Computed values

With r²SCAN, we obtain for Te8Se (C2) an incompressibility of 15 GPa.
Calculations on GaAsHI (P3m1) with r2SCAN with independent particles and HSE06's gap yield a polarization anisotropy of the absorption onset of 2.01 eV, an IPA optical dielectric constant of 6.32, a photovoltaic efficiency limit for an absorber thickness of 500 nm of 28.1 % and an abs. coeff. (589 nm) of 1.99 per μm.
With HSE06, we obtain for (NF3)2·HF (C2) a theoretical VBM–CBM gap of 8.88 eV.
Calculations on MgCd₃Se₄ (P-43m, #215) with r2SCAN+rVV10 yield a volumetric mass density of 5.06 g cm⁻³, a formation energy ΔEcp relative to the most competing phases of 8 meV atom⁻¹ and an atomization energy per atom of 2.98 eV atom⁻¹.
With r²SCAN, we obtain for L12 TaIr3 (Pm-3m) a volume of 14.8 Å3/atom. Experiment gives it a volume of 14.70 Å³/atom (diffraction).
With r²SCAN, we obtain for Hf₂TiSiO₈ (I-4, #82) a formation energy of -3.47 eV atom⁻¹.
Calculations on Y₂TaReB₈ (Pmc2₁, #26) with r²SCAN yield a volume of 10.7 Å3/atom.
Calculations on wurtz-stannite Cu₂CdSiS₄ with HSE06 yield a theoretical Eg^dir of 2.33 eV, a volumetric mass density of 4.22 g cm⁻³ and a formation energy ΔEcp relative to the most competing phases of -31 meV atom⁻¹. In experiments on it, the band gap is 2.45 eV (orthorhombic) and the density is 4.2621 g/cm³ (low-temperature, orthorhombic, X-ray density).
Calculations on AgCuGa₂Se₄ (I-4, #82) with r²SCAN yield a theoretical Eg^dir of 0.55 eV.
Calculations on AgBiS₂ (C2/c, #15) with r²SCAN yield a theoretical VBM–CBM gap of 1.33 eV. Experimentally, AgBiS2 (alloy, Fm-3m) has a band gap of 0.79 eV (photothermal deflection spectroscopy).
With r²SCAN, we obtain for Ge₅P₆ (100) (C2/m, #12) (remark: may be polar) a γ_surf of 0.28 J/m^2.
With r²SCAN, we obtain for Zr₄C₃Cl₂ (P-3m1, #164) a volume of 16.3 Å3/atom.
With rev-vdW-DF2, we obtain for GeSb₂PTeI₃ (R3m, #160) a volumetric mass density of 5.51 g cm⁻³ and a formation energy ΔEcp relative to the most competing phases of 48 meV atom⁻¹.
Calculations on γ-SeO₂ (100) (Pmc2₁, #26) with r2SCAN+rVV10 yield a γ_surf of 0.59 J/m^2.
With r²SCAN, we obtain for Ca2NiO4 (Pbam) a net spin moment of 0.00 Bohr magnetons per atom.
With r2SCAN+U, we obtain for MnSnSiO₆ (P312, #149) (temperature: 300) (remark: without scattering by spins) a largest principal value of the r2SCAN+U BTE lattice thermal conductivity tensor at 300 K of 33.95 W/mK, a r2SCAN+U BTE mean phonon thermal conductivity at 300 K neglecting phonon-isotope scattering of 34.82 W/mK, a κph,a (300 K, r2SCAN+U BTE) of 33.95 W/mK, a r2SCAN+U phonon thermal conductivity in the b direction at 300 K from the Boltzmann transport equation of 33.95 W/mK and a κph ∥ c (300 K, BTE, r2SCAN with Hubbard U) of 33.03 W/mK.